* Sn2Ge2SPoTe2 [Cmm2], 2 + 2 superlattice: r2SCAN cell volume per atom 29.7 A^3/atom
* Nb3S [Pm-3n]: HSE06 cell volume per atom 15.8 A^3/atom
* Ni2Rh4Sc2BC [P4/mmm], 2 + 2 superlattice: r2SCAN cell volume per atom 12.9 A^3/atom
* Zr3Cd [Pm-3n]: PET-OMAD-S (machine-learned potential) cell volume per atom 21.3 A^3/atom
* Ba4SbBiO [I4mm]: MACE-MPA-0 (machine-learned potential) cell volume per atom 38.4 A^3/atom
* VPdPt [Pmmm], 1 + 1 superlattice: PET-MAD-S 1.6 (machine-learned potential) cell volume per atom 14.2 A^3/atom
* Cu2SrBaSi4 [Amm2], 1 + 1 superlattice: MACE-MPA-0 (machine-learned potential) cell volume per atom 20.4 A^3/atom
* TaTi [P-6m2], 1 + 1 superlattice: r2SCAN cell volume per atom 17.9 A^3/atom
* Pd2Pt2SiGe [P4/nmm], 2 + 2 superlattice: PET-OMat-S (machine-learned potential) cell volume per atom 15.8 A^3/atom
* rock-salt MgSe [Fm-3m]: PET-OMat-S (machine-learned potential) cell volume per atom 20.9 A^3/atom
* VSeS [P3m1], 3 + 3 superlattice: r²SCAN+D3(BJ) (remark: doubtful) cell volume per atom 18.9 A^3/atom
* MgTiIrZn [F-43m]: HSE06 cell volume per atom 15.1 A^3/atom
* A15 trimolybdenum silicide: PET-OMat-S (machine-learned potential) cell volume per atom 14.7 A^3/atom; vs expt.: volume = 14.64 Å³/atom (diffraction)
* vanadium digermanide (VGe2) [I4/mmm]: LDA cell volume per atom 13.9 A^3/atom
* Zr2SnPt [Amm2], 3 + 3 superlattice: PBEsol cell volume per atom 20.7 A^3/atom
* Hf4Sc2AsP [Amm2], 1 + 1 superlattice: HSE06 cell volume per atom 20.1 A^3/atom
* A15 AuTa3: PBEsol cell volume per atom 17.3 A^3/atom; vs expt.: volume = 17.78 Å³/atom (diffraction)
* GaAlMg2Y2La2 [P4mm], 1 + 1 superlattice: r2SCAN cell volume per atom 27.2 A^3/atom
* PdNiCo2Hf4 [Pmm2], 1 + 1 superlattice: PBEsol cell volume per atom 16.0 A^3/atom
* Sr2SiGeO6 [Pmma], 2 + 2 superlattice: BEEF-vdW cell volume per atom 10.8 A^3/atom
* Pt2YGe [P63/mmc]: PBEsol cell volume per atom 18.2 A^3/atom
* SrCdBiH [P4/nmm]: r²SCAN+D4 cell volume per atom 24.0 A^3/atom
* LuYGe2 [Pmma], 1 + 1 superlattice: N12 cell volume per atom 21.0 A^3/atom
* AuPdLi [Imma], 1 + 1 superlattice: MS0 cell volume per atom 17.3 A^3/atom